{"compound": "(110)-oriented alpha-copper indium selenide surface", "system": "8.2 Å thick film", "observed": "CuInSe2 (I-42d): ionisation energy = 5.65 eV (single crystal, (011) face, photoelectron spectroscopy)", "method": "GGA-PBEsol", "ionization potential [eV]": 5.0}
{"compound": "NbSTe", "space_group": "R3m, No. 160", "system": "2D form, layer count 3", "method": "GGA-PBEsol", "N(E) within ~0.2 eV of EF [states/eV per atom]": 1.068}
{"compound": "W₆Cr₇ intermetallic", "space_group": "R3̄m, No. 166", "system": "(101̄1) face, 8.2 Å thick film", "method": "GGA-PBE", "remark": "doubtful", "mean nearest-neighbor separation [angstrom]": 2.440, "film thickness (nucleus to nucleus) [angstrom]": 7.224, "minimum atomic pair distance r_min [angstrom]": 2.220}
{"compound": "titanium silver sulfide Ti₃AgS₃", "space_group": "P6₃/mmc, No. 194", "system": "(0001) face, 8.9 Å thick film", "method": "LDA", "N(E) within ~0.2 eV of EF [states/eV per atom]": 0.820}
{"compound": "C54-titanium disilicide", "system": "neutral vacant Ti site, 36-atom simulation cell, Si-rich chemical potentials", "method": "AM05", "remark": "doubtful: it includes the strain energy of another functional's geometry", "E_f [eV]": 2.2}
{"compound": "sodium manganese antimonide NaMnSb", "space_group": "P4/nmm, No. 129", "method": "GGA-PBEsol", "remark": "not the ground state", "volume [Å^3/atom]": 23}
{"compound": "(101̄0)-oriented wurtzite cadmium(II) selenide surface", "system": "3.7 Å thick film", "observed": "bulk CdSe (α, P63mc): band gap = 1.74 eV (298 K)", "method": "HSEsol", "theoretical band gap [eV]": 2.7}
{"compound": "TiSTe", "space_group": "P3m1, No. 156", "system": "2D form, layer count 4", "method": "GGA-PBEsol", "work function [eV]": 5.2}
{"compound": "ordered HfS₀.₅Se₀.₇₅Te₀.₇₅", "space_group": "P3m1, No. 156", "system": "Zr incorporated on the Hf sublattice (site 3 of 4), 1-in-12 replacement", "method": "PBE+D3(BJ)", "substitution energy E_sub [eV]": -0.1}
{"compound": "(100)-oriented ordered W₀.₅Mo₀.₅Si₂ surface", "space_group": "C2/m, No. 12", "system": "3.9 Å thick film", "method": "SevenNet-0 (machine-learned potential)", "E_surf [J/m²]": 1.5}
{"compound": "TiMn2", "space_group": "P63/mmc", "observed": "a = 4.81, c = 7.88 Å (MgZn2 type (C14))", "method": "GGA-PBEsol", "unit-cell parameter a [angstrom]": 4.674, "c [angstrom]": 7.722}
{"compound": "gallium(III) antimonide", "method": "GGA-PBEsol", "volume [Å^3/atom]": 29}
{"compound": "PbSO3", "space_group": "P21/m", "system": "(010) surface, 10.6 Å film", "method": "HSE06@PBE", "theoretical minimum direct band gap [eV]": 4.238}
{"compound": "2H-carborundum", "space_group": "P6₃mc, No. 186", "observed": "SiC (phase not stated): formation enthalpy = -65.3 kJ/mol (298 K)", "method": "optB88-vdW", "remark": "doubtful: it includes the strain energy of another functional's geometry", "ΔEf [eV per atom]": -0.3}
{"compound": "tetragonal tungsten silicide", "system": "Ga incorporated on the Si sublattice, 1-in-18 replacement", "method": "GGA-PBE", "unit-cell parameter a [angstrom]": 3.230, "c [angstrom]": 7.908, "average distance from the dopant site to its 10 nearest neighbors [angstrom]": 2.660, "change in average atomic volume [%]": 0.696}
{"compound": "titanium niobium silicide TiNbSi₄", "space_group": "F222, No. 22", "system": "(110) face, 8.3 Å thick film", "method": "GGA-PBE", "N(E) within ~0.2 eV of EF [states/eV per atom]": 0.471}
{"compound": "TiNbRu₂ intermetallic", "space_group": "P4/mmm, No. 123", "system": "(110) face, 4.3 Å thick film", "method": "GGA-PBEsol", "E_surf [J/m²]": 2.4}
{"compound": "potassium thallium iodide KTlI₂", "space_group": "P4/mmm, No. 123", "system": "(110) face, 15.3 Å thick film", "method": "GGA-PBE", "EA [eV]": 2.8}
{"compound": "titanium vanadium tungsten oxide TiVW₂O₁₀", "space_group": "Pmm2, No. 25", "method": "GGA-PBEsol", "remark": "doubtful: it includes the strain energy of another functional's geometry", "ΔEf [eV per atom]": -2.3}
{"compound": "ordered CdS₀.₅Se₀.₅", "space_group": "P3m1, No. 156", "system": "neutral vacant Cd site (site 2 of 6), supercell size: 36 atoms, reference: pure elements", "method": "MACE-MPA-0 (machine-learned potential)", "E_f [eV]": 2.8}
{"compound": "(112̄0)-oriented ordered Cd₀.₅Mg₀.₅Te surface", "space_group": "P3m1, No. 156", "system": "7.0 Å thick film", "method": "HSE06@PBE", "theoretical minimum direct band gap [eV]": 2.793}
{"compound": "CuGaSSe", "space_group": "I2₁2₁2₁, No. 24", "system": "neutral S on the Se site, supercell size: 32 atoms, reference: pure elements", "method": "GGA-PBE", "E_f [eV]": -0.2}
{"compound": "(112̄0)-oriented ordered Mg₀.₅Zn₀.₅O surface", "space_group": "P3m1, No. 156", "system": "8.2 Å thick film", "method": "GGA-PBEsol", "ionization potential [eV]": 5.8}
{"compound": "carobbiite (potassium fluoride)", "system": "(110) face, 20.6 Å thick film", "method": "HSE06@PBE", "EA [eV]": 0.7}